Formula  Symmetry  System  lab value  Method  Remark  Result
Cs2SnI6  Fm-3m  +1% biaxial strain in the (110) plane  -  r²SCAN+D3(BJ)-ATM  -  computed band gap 0.38 eV
ordered In₀.₅Al₀.₅N  P3m1, no. 156  -  In0.5Al0.5N (alloy, wurtzite, P63mc): optical gap = 2.56 eV (film, sputtered on sapphire, degenerate n-type 10^20-10^21 cm-3, Burstein-Moss shifted)  HSE06  -  computed band gap 1.96 eV
ordered In₀.₅Ga₀.₅Se  -  two-dimensional crystal, -0.75% biaxial strain in its plane  -  PBEsol  -  computed smallest direct gap 1.726 eV
C₂MnO₆  P2₁/c, no. 14  -  -  r²SCAN+D3(BJ)  -  shortest bond length from O to its first coordination sphere 1.267 Å; d_max from O to its first coordination shell 1.299 Å
Al₂LaO₆Y  R32, no. 155  -1.6% biaxial strain in the (0001) plane  -  HSE06@PBE  -  computed band gap 6.52 eV
HfZrO4  P-4m2  +1.5% biaxial strain in the (001) plane  -  r2SCAN  -  computed band gap 4.52 eV
beta-tin Ge  I4₁/amd, no. 141  -  -  PBEsol  doubtful  ΔE relative to P63/mmc 157.5 meV/atom
Mg3ZnO4  P4/mmm  -  -  PBEsol  doubtful: it includes the strain energy of another functional's geometry  ΔE relative to P3m1 -75.35 meV/atom
AlN₃ScY  Cm, no. 8  +3% uniaxial strain along [010]  -  PBEsol  -  orientationally averaged effective hole mass (harmonic average) 0.421 m_e; energy difference ΔE with respect to the unstrained lattice 8.614 meV/atom; uniaxial stress (tension positive) 8.016 GPa
TaNbAsP  Imm2  +2% uniaxial strain along [100], other dimensions held  -  PET-OMat-S (machine-learned potential)  -  energy difference ΔE with respect to the unstrained lattice 5.975 meV/atom; uniaxial stress (tension positive) 5.620 GPa
Ge2BiSbTe5  R3m  -  -  optB88-vdW  -  ΔHf -0.16 eV/atom
calcite-type BInO₃  R3̄c, no. 167  -1% biaxial strain in the (0001) plane  unstrained BInO3 (R-3c): volume = 10.36 Å³/atom (296 K, diffraction)  PBE  -  cell volume per atom 10.9 Å3/atom
CdMoO₆Te  -  two-dimensional crystal, -3% uniaxial strain in its plane, at right angles to a shortest lattice vector  -  PBEsol  -  VBM depth below vacuum 8.01 eV
F₆Ni₂Rb  C2/c, no. 15  -  -  PBE+U  -  cell volume per atom 15.1 Å3/atom
GeSSe  P3m1  -  -  PBE+D3(BJ)  -  cell volume per atom 20.8 Å3/atom
Co₂NiPtSi₈  R3m, no. 160  -  -  PET-OMat-S (machine-learned potential)  -  G_Hill 47.38 GPa; Young's modulus (Voigt–Reuss–Hill average) 128.2 GPa; C11 214.3 GPa; C12 108.8 GPa; C13 112.9 GPa; C33 212.1 GPa
Fe3N  P6322  +2% biaxial strain in the (11-20) plane  unstrained Fe3N (P6322): saturation moment per atom = 1.5 μB (spontaneous magnetisation)  PBEsol  -  magnetic moment 1.47 μB per atom
HfTa  P4/mmm, no. 123  -  -  MACE-MPA-0 (machine-learned potential)  -  cell volume per atom 20.2 Å3/atom
ClTl  Fm3̄m, no. 225  +1.5% uniaxial strain along [001]  -  PBE  -  energy difference ΔE with respect to the unstrained lattice 0.681 meV/atom; uniaxial stress (tension positive) 0.458 GPa
ordered Ge₀.₂₅Si₀.₇₅  P3m1, no. 156  -  -  PBE  -  softest optical mode frequency at q = 0 (negative if unstable) 87.68 1/cm
PdAuCu2Sn2  Cmcm  -  -  PBE  -  computed band gap 0.00 eV
ClNa  -  +2% uniaxial strain along [001], other dimensions held  unstrained ClNa (Fm-3m): band gap = 8.6 eV (298 K)  HSE06@PBE  -  computed smallest direct gap 6.400 eV
Ga₃N₈V₃  P6̄, no. 174  -  -  LDA  -  cell volume per atom 12.6 Å3/atom
alpha-NaS  P6̄2m, no. 189  -  -  PBEsol  -  electron effective mass 0.37 m_e